Q: What does r2SCAN give for CsBr3 (space group Pnma)?
A: The formation energy from the elements is -1.24 eV atom⁻¹.
Experimentally, it has a formation enthalpy of -432.6 kJ/mol (298.15 K, National Bureau of Standards evaluation of measurements).